We ran HSE06 on Cs3RbSn4 (Cc) and found that its calculated least direct gap is 1.53 eV.

When ZrSnS4 (zirconium tin sulfide) (#10) is calculated with HSE06, the calculated least direct gap is 1.47 eV.

We ran HSE06 on iron(II) orthophosphate (#14) and found that its calculated least direct gap is 3.74 eV and its density is 3.50 g/cm³. Experimentally, it has a density of 3.94 g/cm³ (sarcopside, calculated from X-ray cell).

We ran HSE06 on Sr4P2Te (#166) and found that its calculated least direct gap is 2.52 eV, its density is 3.80 g/cm³ and its energy above competing phases is 18 meV/atom.

When PtBS3 (R-3) is calculated with HSE06, the calculated least direct gap is 1.54 eV.

We ran HSE06 on lithium zinc nitride (#62) and found that its calculated least direct gap is 1.94 eV, its density is 4.88 g/cm³ and its energy above competing phases is 41 meV/atom. Experiment gives LiZnN (F-43m) a band gap of 1.98 eV (photoacoustic spectroscopy). Experiment gives LiZnN (antifluorite type, F-43m) a density of 4.61 g/cm³.

We ran HSE06 on KLiP2S6 (#1) and found that its calculated least direct gap is 3.67 eV.

We ran r2SCAN+U on Sr3MnNb2O9 (P-3m1) and found that its calculated least direct gap is 1.59 eV.